{"compound": "Y3PdIn5", "space_group": "P-62m", "system": "+1.5% uniaxial strain along [1-100]", "method": "DFT (r2SCAN)", "lattice parameter a [Å]": 7.528, "c [Å]": 4.476, "calculated density [g/cm^3]": 7.229, "nearest-neighbor distance averaged over all atoms [Å]": 2.922, "minimum first-shell distance around Y [Å]": 2.995, "longest center-to-vertex distance in the Y coordination polyhedron [Å]": 3.511}
{"compound": "TaRuCoPt", "space_group": "Pmmm", "method": "DFT (r2SCAN)", "lattice parameter a [Å]": 3.747, "unit-cell edge length b [Å]": 3.772, "c [Å]": 3.953, "calculated density [g/cm^3]": 15.93, "nearest-neighbor distance averaged over all atoms [Å]": 2.659}
{"compound": "cerium fluorosulfide", "space_group": "P4/nmm", "system": "(001) in-plane biaxial strain of -0.75%", "method": "DFT (PBEsol)", "lattice parameter a [Å]": 3.852, "c [Å]": 6.943, "calculated density [g/cm^3]": 6.164, "nearest-neighbor distance averaged over all atoms [Å]": 2.631, "minimum first-shell distance around S [Å]": 2.845, "longest center-to-vertex distance in the S coordination polyhedron [Å]": 3.400, "lab value": "unstrained CeSF (PbClF type, P4/nmm): a = 4.01, c = 6.95 Å; unstrained CeSF (tetragonal PbFCl type, P4/nmm): density 5.62 g/cm³ (298 K, directly measured, not X-ray)"}
{"compound": "PtAuAg2", "space_group": "R-3m", "system": "+1.2% [0001] uniaxial strain", "method": "DFT (r2SCAN)", "lattice parameter a [Å]": 2.831, "c [Å]": 28.98, "calculated density [g/cm^3]": 15.05, "nearest-neighbor distance averaged over all atoms [Å]": 2.831, "minimum first-shell distance around Ag [Å]": 2.831, "longest center-to-vertex distance in the Ag coordination polyhedron [Å]": 2.962}
{"compound": "CrNi6Sn", "space_group": "P4/mmm", "method": "DFT (PBEsol)", "lattice parameter a [Å]": 3.590, "c [Å]": 7.155, "calculated density [g/cm^3]": 9.416, "nearest-neighbor distance averaged over all atoms [Å]": 2.470, "minimum first-shell distance around Ni [Å]": 2.447, "longest center-to-vertex distance in the Ni coordination polyhedron [Å]": 2.624}
{"compound": "rubidium chloride", "space_group": "R3m", "method": "hybrid DFT (HSE06)", "lattice parameter a [Å]": 4.599, "c [Å]": 24.17, "calculated density [g/cm^3]": 2.721, "nearest-neighbor distance averaged over all atoms [Å]": 3.321, "lab value": "RbCl (cubic, Fm-3m): density 2.76 g/cm³ (298 K)"}
{"compound": "Rb3VCO8", "space_group": "Cm", "method": "hybrid DFT (HSE06)", "lattice parameter a [Å]": 9.345, "unit-cell edge length b [Å]": 9.682, "c [Å]": 5.905, "calculated density [g/cm^3]": 3.335, "nearest-neighbor distance averaged over all atoms [Å]": 1.746, "conventional unit-cell parameter β [degrees]": 123.5}
{"compound": "Y2GaAl4Si", "space_group": "Amm2", "system": "(001) in-plane biaxial strain of -0.75%", "method": "DFT (r2SCAN)", "lattice parameter a [Å]": 4.519, "unit-cell edge length b [Å]": 6.063, "c [Å]": 11.04, "calculated density [g/cm^3]": 4.212, "nearest-neighbor distance averaged over all atoms [Å]": 2.741, "minimum first-shell distance around Al [Å]": 2.597}
{"compound": "FePd6Ni2", "space_group": "Fmmm", "system": "(001) in-plane biaxial strain of -1.2%", "method": "DFT (PBEsol)", "lattice parameter a [Å]": 3.775, "unit-cell edge length b [Å]": 10.88, "c [Å]": 11.61, "calculated density [g/cm^3]": 11.30, "nearest-neighbor distance averaged over all atoms [Å]": 2.552, "minimum first-shell distance around Pd [Å]": 2.550}
{"compound": "PbHgTe2", "space_group": "C2/m", "system": "ordered variant in R-3m", "method": "DFT (PBEsol)", "lattice parameter a [Å]": 7.664, "unit-cell edge length b [Å]": 13.17, "c [Å]": 7.604, "calculated density [g/cm^3]": 9.160, "nearest-neighbor distance averaged over all atoms [Å]": 3.066}
{"compound": "C17H15NO4", "space_group": "P1", "method": "rVV10", "lattice parameter a [Å]": 6.121, "unit-cell edge length b [Å]": 7.577, "c [Å]": 7.894, "calculated density [g/cm^3]": 1.444, "nearest-neighbor distance averaged over all atoms [Å]": 1.131, "minimum first-shell distance around C [Å]": 1.087, "lab value": "a = 6.472, b = 7.728, c = 7.996 Å (single crystal, 293.15 K, single-crystal X-ray diffraction, on the paper's own axes)"}
{"compound": "ordered Cd0.75Hg0.25S", "space_group": "Pmm2", "method": "hybrid DFT (HSE06)", "lattice parameter a [Å]": 4.177, "unit-cell edge length b [Å]": 8.349, "c [Å]": 5.896, "calculated density [g/cm^3]": 5.379, "nearest-neighbor distance averaged over all atoms [Å]": 2.553}